Calculated properties

Within a learned potential (on structures that it relaxed and DFT didn't), Cr11V4O24 (R3) (ion: Cu, by: interstitial, directions: 1) is found to have a lowest barrier to long-range interstitial Cu migration from a machine-learned interatomic potential of 4.99 eV.
A neutral nickel-site vacancy (V_Ni) in Ni31MnO32 (nickel manganese oxide) (#10) (nickel-rich environment) was studied in r²SCAN+U, where its E_form equals 1.64 eV.
WO3 (tungsten oxide) (#197) was studied in r²SCAN+U, where its atomic volume equals 13.4 Å³ per atom. In experiments on WO3 (P21/c), the volume is 13.24 Å³/atom (diffraction).
Within r2SCAN meta-GGA, D019 Mn3Ga (#194) is found to have an atomic volume of 14.5 Å³ per atom.
Within r2SCAN meta-GGA, Zn2GaPN4 (I-4) is found to have a theoretical density of 5.63 g/cc, an E_compound − E_competing phases of 12 meV per atom and a cohesive energy (E_coh) of 4.14 eV atom⁻¹.
Within r²SCAN+U, Ca12Cr11TaO48 (calcium chromium tantalum oxide) (#21) is found to have a theoretical density of 3.34 g/cc, an E_compound − E_competing phases of 61 meV per atom and a density of states at the Fermi level of 0.14 per eV per atom.
Within r2SCAN meta-GGA, Hf2Ga2N (hafnium gallium nitride) (#194) is found to have a magnetic moment per atom of 0.00 μB per atom.
ZrSb2O7 (#15) was studied in the study of doping limits (r²SCAN, against HSE06's band edges), where its p-type Fermi level limit above Ev equals 2.63 eV and its n-type doping limit below the conduction band minimum equals 0.54 eV.
The (111) surface of Sc2Os (Fd-3m) was studied in r2SCAN meta-GGA, where its specific surface energy equals 1.40 J/m2.
Within AMSET in r²SCAN, Ag15InAl16Se24S8 (P1) (temperature: 300, carriers: electrons, doping: 19) is found to have a μn at room temperature from AMSET of 140 cm²/(V s), an AMSET-predicted Seebeck coefficient α at room temperature for 10¹⁹ cm⁻³ electron doping of -145 μV/K and an n-type PF_max at room temperature calculated with AMSET of 5.9 μW/(cm K²).
Li6LaYAs4 (lithium lanthanum yttrium arsenide) (#164) was studied in optB86b-vdW, where its ΔEf equals -1.05 eV atom⁻¹.
The (011) facet of ScRu2B2 (scandium ruthenium boride) (#70) was studied in r2SCAN meta-GGA, where its work function equals 3.47 eV.
Ac2FeAlO6 (actinium iron aluminum oxide) (#225) was studied in r²SCAN+U, where its magnetic moment per atom equals 0.00 μB per atom.
ZnBeSi2N4 (#82) was studied in r2SCAN meta-GGA, where its r2SCAN electronic dielectric constant equals 4.61.
Within r2SCAN meta-GGA, Rh2TlAl intermetallic (#123) is found to have a theoretical band-gap energy of 0.00 eV.
Within r2SCAN meta-GGA, the (311) facet of Ti8Fe8Co15 intermetallic (#216) is found to have a specific surface energy of 2.70 J/m2.